DFT results

PET-MAD-S 1.6 (machine-learned potential) run on PbGeSeS3 in P1, triclinic finished: shear modulus (Hill average) = 9.64 GPa, Young's modulus (Hill average) = 24.34 GPa, Poisson's ratio (Hill average) = 0.262, longitudinal speed of sound in a polycrystal = 2.608 km/s, transverse speed of sound in a polycrystal = 1.481 km/s, elastic Debye temperature = 160.2 K
SevenNet-l3i5 (machine-learned potential) run on cobalt difluoride in P42/mnm, tetragonal finished: shear modulus (Hill average) = 25.60 GPa, Young's modulus (Hill average) = 70.41 GPa, Poisson's ratio (Hill average) = 0.375, longitudinal speed of sound in a polycrystal = 5.382 km/s, transverse speed of sound in a polycrystal = 2.408 km/s, elastic Debye temperature = 351.8 K; vs observed: shear modulus = 37.71 GPa (rutile, 298 K, Hill average from single-crystal elastic constants, ultrasonic pulse), Poisson's ratio = 0.347 (rutile, 298 K, Hill average from single-crystal elastic constants, ultrasonic pulse), longitudinal speed of sound = 5.438 km/s (rutile, 298 K, isotropic Hill average from single-crystal elastic constants, resonance), transverse speed of sound = 2.92 km/s (rutile, polycrystal), Debye temperature = 428 K (from elastic constants)
PET-OMat-S (machine-learned potential) run on LiAgSbNi3O8 in R3m, rhombohedral finished: shear modulus (Hill average) = 32.76 GPa, Young's modulus (Hill average) = 89.61 GPa, elastic constant C11 = 150.2 GPa, elastic constant C12 = 88.70 GPa, elastic constant C13 = 84.30 GPa, elastic constant C33 = 210.8 GPa
SevenNet-0 (machine-learned potential) run on scandium orthoaluminate in R-3, rhombohedral, ordered R3 structure with 36% unlike-atom pairs finished: shear modulus (Hill average) = 83.62 GPa, Young's modulus (Hill average) = 220.4 GPa, highest zone-centre vibration of the computed cell = 735.8 cm⁻¹, energy relative to the R3c order = 59.73 meV/atom, Poisson's ratio (Hill average) = 0.318, longitudinal speed of sound in a polycrystal = 9.022 km/s; vs observed: ScAlO3 (perovskite, Pnma): shear modulus = 140 GPa (isotropic aggregate value), longitudinal speed of sound = 10.08 km/s (isotropic aggregate value)
MACE-MPA-0 (machine-learned potential) run on hafnium vanadium nitride (Hf2VN3) in P-3m1, trigonal finished: shear modulus (Hill average) = 124.0 GPa, Young's modulus (Hill average) = 321.7 GPa, elastic constant C11 = 422.4 GPa, elastic constant C12 = 176.1 GPa, elastic constant C13 = 192.1 GPa, elastic constant C33 = 412.3 GPa
Stillinger-Weber (force field) run on Hg2ZnS2Se in Cm, monoclinic finished: shear modulus (Hill average) = 23.49 GPa, Young's modulus (Hill average) = 63.00 GPa, Poisson's ratio (Hill average) = 0.341, longitudinal speed of sound in a polycrystal = 3.738 km/s, transverse speed of sound in a polycrystal = 1.837 km/s, elastic Debye temperature = 212.2 K
DFT (LDA) run on magnesium tin nitride in P3m1, trigonal (remark: doubtful) finished: shear modulus (Hill average) = 55.29 GPa, Young's modulus (Hill average) = 144.0 GPa, elastic constant C11 = 208.3 GPa, elastic constant C12 = 94.98 GPa, elastic constant C13 = 71.26 GPa, elastic constant C33 = 203.2 GPa
PET-OMAD-S+D3(BJ) (machine-learned potential) run on dilithium sulfide in Fm-3m, cubic, fixed Li2Se cell finished: shear modulus (Hill average) = 25.05 GPa, Young's modulus (Hill average) = 57.01 GPa, elastic constant C11 = 62.24 GPa, elastic constant C12 = 8.25 GPa, elastic constant C44 = 23.83 GPa, Poisson's ratio (Hill average) = 0.138
EAM (force field) run on L12 FeNi3 in Pm-3m finished: shear modulus (Hill average) = 69.89 GPa, Young's modulus (Hill average) = 182.9 GPa, elastic constant C11 = 202.1 GPa, elastic constant C12 = 137.8 GPa, elastic constant C44 = 116.8 GPa, Poisson's ratio (Hill average) = 0.308; vs observed: C11 = 250.8 GPa (rectangular parallelepiped resonance), C12 = 148 GPa (298 K), C44 = 124 GPa (298 K)
PET-OMAD-S (machine-learned potential) run on GaB12C2 in R-3m, rhombohedral finished: shear modulus (Hill average) = 181.5 GPa, Young's modulus (Hill average) = 416.0 GPa, elastic constant C11 = 479.1 GPa, elastic constant C12 = 107.1 GPa, elastic constant C13 = 16.89 GPa, elastic constant C33 = 524.7 GPa
DFT-PBE run on InAlPBi in Pmm2 (remark: doubtful) finished: shear modulus (Hill average) = 24.36 GPa, Young's modulus (Hill average) = 62.61 GPa, Poisson's ratio (Hill average) = 0.285, longitudinal speed of sound in a polycrystal = 3.865 km/s, transverse speed of sound in a polycrystal = 2.119 km/s, elastic Debye temperature = 228.4 K
PET-OMAD-S (machine-learned potential) run on In5P3AsSb in R3m, rhombohedral finished: shear modulus (Hill average) = 25.05 GPa, Young's modulus (Hill average) = 65.25 GPa, Poisson's ratio (Hill average) = 0.302, Vickers hardness (empirical estimate) = 3.782 GPa, longitudinal speed of sound in a polycrystal = 4.128 km/s, transverse speed of sound in a polycrystal = 2.197 km/s
PET-OMat-S (machine-learned potential) run on Nb5C2N3 in C2/m finished: shear modulus (Hill average) = 137.1 GPa, Young's modulus (Hill average) = 354.0 GPa, Poisson's ratio (Hill average) = 0.291, longitudinal speed of sound in a polycrystal = 7.712 km/s, transverse speed of sound in a polycrystal = 4.189 km/s, elastic Debye temperature = 620.6 K
PET-OMat-S (machine-learned potential) run on cubic Laves phase LuAl2 in Fd-3m, on the lattice of ScAl2 finished: shear modulus (Hill average) = 80.88 GPa, Young's modulus (Hill average) = 194.5 GPa, elastic constant C11 = 220.7 GPa, elastic constant C12 = 53.04 GPa, elastic constant C44 = 78.97 GPa, Poisson's ratio (Hill average) = 0.202
MACE-MPA-0 (machine-learned potential) run on hafnium tantalum carbide (HfTaC2) in P2/m, monoclinic finished: shear modulus (Hill average) = 231.3 GPa, Young's modulus (Hill average) = 564.0 GPa, Poisson's ratio (Hill average) = 0.219, longitudinal speed of sound in a polycrystal = 6.891 km/s, transverse speed of sound in a polycrystal = 4.133 km/s, elastic Debye temperature = 598.7 K; vs observed: HfTaC2 (alloy, Fm-3m): Young's modulus = 523.8 GPa
PET-MAD-S 1.6 (machine-learned potential) run on Au2Ga2S3Se in Pm, monoclinic finished: shear modulus (Hill average) = 32.38 GPa, Young's modulus (Hill average) = 84.76 GPa, Poisson's ratio (Hill average) = 0.309, longitudinal speed of sound in a polycrystal = 3.907 km/s, transverse speed of sound in a polycrystal = 2.056 km/s, elastic Debye temperature = 255.6 K
PET-OMat-S (machine-learned potential) run on MnSnTa2O8 in C2/m finished: shear modulus (Hill average) = 34.32 GPa, Young's modulus (Hill average) = 85.65 GPa
GFN1-xTB (tight binding) run on ruthenium nickel silicide (RuNi3Si4) in Pm, monoclinic finished: shear modulus (Hill average) = 42.25 GPa, Young's modulus (Hill average) = 111.9 GPa, Poisson's ratio (Hill average) = 0.324, longitudinal speed of sound in a polycrystal = 5.327 km/s, transverse speed of sound in a polycrystal = 2.719 km/s, elastic Debye temperature = 375.0 K
PET-OMat-S (machine-learned potential) run on InAl4As3Sb2 in R3m, rhombohedral finished: shear modulus (Hill average) = 30.40 GPa, Young's modulus (Hill average) = 76.87 GPa, elastic constant C11 = 99.20 GPa, elastic constant C12 = 34.54 GPa, elastic constant C13 = 28.06 GPa, elastic constant C33 = 109.6 GPa
MACE-MPA-0 (machine-learned potential) run on Zr5Te2Se2 in C2/m, monoclinic finished: shear modulus (Hill average) = 36.11 GPa, Young's modulus (Hill average) = 91.49 GPa
PET-OMAD-S+D3(BJ) (machine-learned potential) run on Cd2Hg2STe3 in Pm finished: shear modulus (Hill average) = 11.80 GPa, Young's modulus (Hill average) = 32.76 GPa, Poisson's ratio (Hill average) = 0.388, longitudinal speed of sound in a polycrystal = 3.027 km/s, transverse speed of sound in a polycrystal = 1.296 km/s, elastic Debye temperature = 139.2 K
PET-OMat-S+D3(BJ) (machine-learned potential) run on Ga4TeSe3 in P3m1 finished: shear modulus (Hill average) = 17.83 GPa, Young's modulus (Hill average) = 44.65 GPa, elastic constant C11 = 84.52 GPa, elastic constant C12 = 24.38 GPa, elastic constant C13 = 11.00 GPa, elastic constant C33 = 36.22 GPa
DFT-PBEsol run on Ba2AlTaO6 in Fm-3m, started as R-3 finished: shear modulus (Hill average) = 104.6 GPa, Young's modulus (Hill average) = 261.9 GPa, elastic constant C11 = 275.1 GPa, elastic constant C12 = 126.1 GPa, elastic constant C44 = 131.4 GPa
PET-OMat-S (machine-learned potential) run on Ru3Cu2NiAl6 in Cmmm finished: shear modulus (Hill average) = 91.13 GPa, Young's modulus (Hill average) = 229.4 GPa, Poisson's ratio (Hill average) = 0.259, longitudinal speed of sound in a polycrystal = 6.416 km/s, transverse speed of sound in a polycrystal = 3.659 km/s, elastic Debye temperature = 511.9 K
SevenNet-0 (machine-learned potential) run on Tl-In-Bi compound TlInBi2 in P4/mmm, tetragonal finished: shear modulus (Hill average) = 3.69 GPa, Young's modulus (Hill average) = 10.67 GPa, elastic constant C11 = 39.00 GPa, elastic constant C12 = 36.05 GPa, elastic constant C13 = 29.14 GPa, elastic constant C33 = 33.33 GPa
SevenNet-l3i5+D3(BJ) (machine-learned potential) run on barium gallium tantalum oxide (Ba2GaTaO6) in Fm-3m, cubic finished: shear modulus (Hill average) = 85.53 GPa, Young's modulus (Hill average) = 217.2 GPa, Poisson's ratio (Hill average) = 0.270, longitudinal speed of sound in a polycrystal = 5.912 km/s, transverse speed of sound in a polycrystal = 3.321 km/s, elastic Debye temperature = 464.3 K
EAM (force field) run on Ti in Fm-3m finished: shear modulus (Hill average) = 34.03 GPa, Young's modulus (Hill average) = 91.55 GPa, elastic constant C11 = 119.9 GPa, elastic constant C12 = 87.83 GPa, elastic constant C44 = 56.00 GPa, Poisson's ratio (Hill average) = 0.345; vs observed: Ti (P63/mmc): Poisson's ratio = 0.321 (isotropic); Ti (α hcp, P63/mmc): shear modulus = 43 GPa; Ti (α, P63/mmc): Young's modulus = 105 GPa (commercially pure)
MACE-MPA-0 (machine-learned potential) run on NbCrCN in P3m1, trigonal finished: shear modulus (Hill average) = 114.0 GPa, Young's modulus (Hill average) = 296.8 GPa, elastic constant C11 = 376.6 GPa, elastic constant C12 = 144.5 GPa, elastic constant C13 = 196.8 GPa, elastic constant C33 = 437.2 GPa
Stillinger-Weber (force field) run on cadmium(II) sulfide in P63mc, hexagonal finished: shear modulus (Hill average) = 41.69 GPa, Young's modulus (Hill average) = 101.9 GPa, elastic constant C11 = 118.8 GPa, elastic constant C12 = 34.49 GPa, elastic constant C13 = 30.01 GPa, elastic constant C33 = 123.2 GPa; vs observed: CdS (hexagonal, P63mc): shear modulus = 15 GPa (polycrystal, 293 K), Young's modulus = 42 GPa (polycrystal, 293 K)
DFT-PBEsol run on strontium titanium oxide in Pm-3m, cubic, fixed SrHfO3 cell finished: shear modulus (Hill average) = 74.31 GPa, Young's modulus (Hill average) = 173.8 GPa, elastic constant C11 = 162.4 GPa, elastic constant C12 = 50.18 GPa, elastic constant C44 = 89.68 GPa; vs observed: unstrained SrTiO3 (Pm-3m): shear modulus = 116.8 GPa, Young's modulus = 285 GPa; unstrained SrTiO3 (cubic perovskite, Pm-3m): C12 = 103 GPa, C44 = 125 GPa (resonant ultrasound spectroscopy); unstrained SrTiO3 (cubic, Pm-3m): C11 = 318.1 GPa (single crystal)
DFT-PBE run on cubic lead titanium oxide in Pm-3m, cubic, fixed BaTiO3 cell finished: shear modulus (Hill average) = 81.09 GPa, Young's modulus (Hill average) = 205.2 GPa, elastic constant C11 = 231.9 GPa, elastic constant C12 = 102.9 GPa, elastic constant C44 = 94.49 GPa; vs observed: unstrained PbTiO3 (P4mm): Young's modulus = 81 GPa (298 K); unstrained PbTiO3 (cubic paraelectric, Pm-3m): C11 = 234 GPa (783 K), C44 = 62 GPa (783 K)
GFN1-xTB (tight binding) run on Nb4Se3 in R-3m finished: shear modulus (Hill average) = 20.03 GPa, Young's modulus (Hill average) = 53.02 GPa, elastic constant C11 = 70.94 GPa, elastic constant C12 = 26.21 GPa, elastic constant C13 = 42.44 GPa, elastic constant C33 = 105.3 GPa